Calculated properties

tetragonal AlGaSb<sub>2</sub> (space group No. 115) was studied in PBE, where its average volume per atom equals 30.1 A^3/atom.
Within r²SCAN+SOC, orthorhombic TiAg<sub>2</sub>BaS<sub>4</sub> (space group No. 23) is found to have a computed minimum direct band gap of 0.584 eV.
rhombohedral Al<sub>2</sub>GaInO<sub>6</sub> (space group No. 146) was studied in PBE, where its average volume per atom equals 10.1 A^3/atom.
Within HSE06@PBE, a trigonal AlGaN<sub>2</sub>(11-20) slab (space group No. 156) (6.3 Å thick film) is found to have a VBM depth below vacuum of 6.74 eV.
A neutral vacant germanium site in β-germanium nitride (space group No. 176) (28-atom supercell, Ge-rich conditions) was studied in MS2 (remark: doubtful: it includes the strain energy of another functional's geometry), where its ΔE<sub>f</sub> equals 8.19 eV.
An aluminum atom occupying a silicon lattice site (next to 2 Co and 2 Ni) in monoclinic Ni<sub>2</sub>Co<sub>3</sub>Si<sub>10</sub> (space group No. 12) (dopant: Al, 10%) was studied in PBE, where its DOS within ~0.4 eV of E<sub>F</sub> equals 0.289 states/eV per atom.
Within PBEsol, orthorhombic NbTaTi<sub>2</sub>Si<sub>8</sub> (space group No. 21) is found to have a formation energy from the elements of -0.65 eV atom⁻¹.
Measurements on GaSe (P63mc) find a band gap of 2.3 eV (film, 3 layers, 77 K, scanning tunnelling spectroscopy). Within HSE06@PBE, a sheet of δ-GaSe (space group P63mc) (1 layer) is found to have a computed minimum direct band gap of 2.938 eV.
Within MACE-MPA-0 (machine-learned potential), tetragonal SnMg<sub>2</sub>SiN<sub>4</sub> (space group No. 82) is found to have a Voigt–Reuss–Hill shear modulus of 73.66 GPa, a Young's modulus (Voigt–Reuss–Hill average) of 188.0 GPa, an elastic tensor component C<sub>11</sub> of 195.4 GPa, an elastic tensor component C<sub>12</sub> of 101.8 GPa, an elastic tensor component C<sub>13</sub> of 117.1 GPa and an elastic tensor component C<sub>33</sub> of 196.2 GPa.
Cd4Se2STe (space group Pm) was studied in r2SCAN, where its computed band gap equals 0.85 eV.
Within PBE, the (001) surface of FePtSi2 (space group P21) (4.7 Å film) (remark: doubtful) is found to have an EA of 4.94 eV.
Within PBEsol, a monoclinic SnCuAg<sub>2</sub>(010) slab (space group No. 11) (9.1 Å thick film) is found to have a computed band gap of 0.00 eV.
Within HSE06, a (001) film of Ba<sub>2</sub>SnO<sub>4</sub> (barium orthostannate) (≈13 Å thick, Ba → Sr substitution at the outermost Ba sites) is found to have a computed minimum direct band gap of 4.235 eV.
Within PBE, an orthorhombic ZrHfSiGe(100) slab (space group No. 31) (3.8 Å thick film) is found to have a computed band gap of 0.00 eV.
Within PBE, orthorhombic Pt<sub>4</sub>NiPdFeMn (space group No. 38) is found to have a DOS within ~0.4 eV of E<sub>F</sub> of 0.825 states/eV per atom, a spin polarisation in the vicinity of the Fermi level of -15.81 %, a highest spin magnetic moment among all atomic sites of 3.740 μB and a formation energy referenced to the Amm2 phases of MnFePdNi<sub>5</sub> and MnFePdPt<sub>5</sub> of -25.20 meV atom⁻¹.
Within r2SCAN, a L11 CuNi(10-10) slab (5.7 Å thick film) (remark: doubtful) is found to have an electron work function of 4.65 eV.